{"compound": "MoSTe", "space_group": "P6_3mc, No. 186", "method": "HSE06 hybrid DFT", "calculated bandgap [eV]": 0.8}
{"compound": "cubic Na3Bi (110) surface", "system": "film 8.1 angstroms in thickness", "measured": "Na3Bi (6-layer polytype, P63/mmc): band gap = 0.07 eV (film, 4 layers, 4.5 K, scanning tunnelling spectroscopy)", "method": "r2SCAN meta-GGA", "calculated bandgap [eV]": 0.0}
{"compound": "monoclinic YNbO4 (010) surface", "system": "film 16.6 angstroms in thickness", "measured": "bulk YNbO4 (C2/c): band gap = 4.1 eV", "method": "PBE0@PBE", "calculated bandgap [eV]": 6.1}
{"compound": "Ti-Re compound TiRe", "system": "(010)-oriented slab, ~9 Å slab cut parallel to {110} of the cubic parent structure, with Hf occupying the outermost Ti sites", "method": "DFT (PBE)", "calculated bandgap [eV]": 0.0}
{"compound": "orthorhombic LaScO3 (001) surface", "system": "film 5.6 angstroms in thickness", "measured": "bulk LaScO3 (Pnma): band gap = 6.0 eV (onset of optical conductivity)", "method": "DFT (PBEsol)", "calculated bandgap [eV]": 3.5}
{"compound": "wurtzite GaP (11-20) surface", "space_group": "P6_3mc, No. 186", "system": "film 5.8 angstroms in thickness", "measured": "GaP (wurtzite, P63mc): band gap = 2.13 eV (nanostructure, 4 K)", "method": "HSE06@PBE", "calculated bandgap [eV]": 1.8}
{"compound": "GeSiO4 (010) surface", "space_group": "Cmmm, No. 65", "system": "film 6.1 angstroms in thickness", "method": "DFT (PBE)", "calculated bandgap [eV]": 2.2}
{"compound": "PdSeS", "space_group": "P2_13, No. 198", "measured": "PdSeS (alloy, Pbca): band gap = 0.65 eV", "method": "LAK", "calculated bandgap [eV]": 0.0}
{"compound": "antifluorite Na2Te (110) surface", "system": "film 15.5 angstroms in thickness", "method": "DFT-LDA", "calculated bandgap [eV]": 1.9}
{"compound": "epsilon-InSe", "system": "isolated sheet, 2-layer", "measured": "InSe (P-6m2): optical gap = 1.9 eV (film, 2 layers, 300 K, photoluminescence)", "method": "DFT-LDA", "calculated bandgap [eV]": 0.8}
{"compound": "high-temperature tetragonal NbPO5", "method": "B3LYP", "calculated bandgap [eV]": 5.1}
{"compound": "strontium calcium fluoride (SrCaF4)", "space_group": "R-3m, No. 166", "method": "WC", "calculated bandgap [eV]": 7.0}
{"compound": "BiSb3Te6", "system": "isolated sheet", "method": "GLLB-SC", "calculated bandgap [eV]": 1.3}
{"compound": "RuCoGeSi (001) surface", "space_group": "P2_1, No. 4", "system": "film 14.1 angstroms in thickness", "method": "DFT-LDA", "calculated bandgap [eV]": 0.0}
{"compound": "ilmenite-type MgTiO3 (0001) surface", "system": "film 4.6 angstroms in thickness", "measured": "bulk MgTiO3 (geikielite, R-3): band gap = 3.7 eV", "method": "HSEsol", "calculated bandgap [eV]": 5.0}
{"compound": "cobalt nickel silicide (CoNi2Si6)", "space_group": "P-3m1, No. 164", "system": "(10-10) slab, film 13.1 angstroms in thickness", "method": "DFT-LDA", "calculated bandgap [eV]": 0.0}
{"compound": "indium sulfide (InS)", "space_group": "R3m, No. 160", "measured": "InS (β, orthorhombic, Pnnm): band gap = 2.07 eV (indirect)", "method": "revPBE+D3(BJ)", "calculated bandgap [eV]": 0.8}
{"compound": "gallium aluminum nitride (Ga2AlN3)", "space_group": "Immm, No. 71", "measured": "Ga2AlN3 (alloy, P63mc): band gap = 4.09 eV (film, photoluminescence peak)", "method": "PBE0@PBE", "calculated bandgap [eV]": 3.3}
{"compound": "calcium molybdenum oxide (CaMoO4)", "system": "(001)-oriented slab, around 8 angstroms thick, outermost oxygen swapped out for selenium", "method": "DFT (PBEsol)", "calculated bandgap [eV]": 1.0}
{"compound": "cubic AlAs", "measured": "band gap = 2.16 eV (298 K)", "method": "GW (G0W0 from PBEsol)", "calculated bandgap [eV]": 1.9}
{"compound": "tungsten vanadium sulfide (W3VS8)", "space_group": "Pmm2, No. 25", "method": "r2SCAN meta-GGA", "calculated bandgap [eV]": 0.0}
{"compound": "tantalum oxide (Ta2O5)", "space_group": "Cmmm, No. 65", "system": "(010) slab, film 13.0 angstroms in thickness", "measured": "bulk Ta2O5 (phase not stated): band gap = 3.9 eV", "method": "HSE06@PBE", "calculated bandgap [eV]": 2.8}
{"compound": "potassium zinc phosphide (K4ZnP2)", "space_group": "R-3m, No. 166", "system": "(11-20) slab, film 11.3 angstroms in thickness", "method": "HSE06@PBE", "calculated bandgap [eV]": 1.2}
{"compound": "Nb", "system": "(001)-oriented slab, thickness: approx. 10 Å", "method": "DFT (PBE)", "calculated bandgap [eV]": 0.0}
{"compound": "wurtzite CdTe (10-10) surface", "space_group": "P6_3mc, No. 186", "system": "film 16.2 angstroms in thickness", "measured": "CdTe (P63mc): band gap = 1.47 eV (film, UV-Vis absorption)", "method": "DFT (PBE)", "calculated bandgap [eV]": 1.1}
{"compound": "SnGeO4", "space_group": "Cmmm, No. 65", "method": "HSE06@PBE", "calculated bandgap [eV]": 2.3}
{"compound": "gallium aluminum nitride (GaAl3N4)", "space_group": "P3m1, No. 156", "measured": "Al0.75Ga0.25N (alloy, wurtzite, P63mc): band gap = 5.25 eV (film, 300 K, deep-UV photoluminescence)", "method": "HSE06@PBE", "calculated bandgap [eV]": 4.7}
{"compound": "Si-II (001) surface", "system": "film 6.6 angstroms in thickness", "measured": "Si (Fd-3m): band gap = 1.14 eV (undoped)", "method": "r2SCAN meta-GGA", "calculated bandgap [eV]": 0.0}
{"compound": "MgGeO3", "space_group": "C2/m", "measured": "MgGeO3 (Pbca): optical gap = 5.68 eV (polycrystal, 295 K, diffuse reflectance)", "method": "HSE06@PBE", "calculated bandgap [eV]": 4.7}
{"compound": "SrCaTi2O6", "space_group": "Fm-3m", "method": "DFT (PBE)", "calculated bandgap [eV]": 1.8}
{"compound": "CaGaGeH", "space_group": "P3m1", "system": "(11-20) surface, 8.3 Å film", "method": "HSE06@PBE", "calculated bandgap [eV]": 1.1}
{"compound": "barium strontium oxide (BaSr2O3)", "space_group": "P-3m1, No. 164", "system": "(10-10) slab, film 9.6 angstroms in thickness", "method": "HSE06@PBE", "calculated bandgap [eV]": 1.8}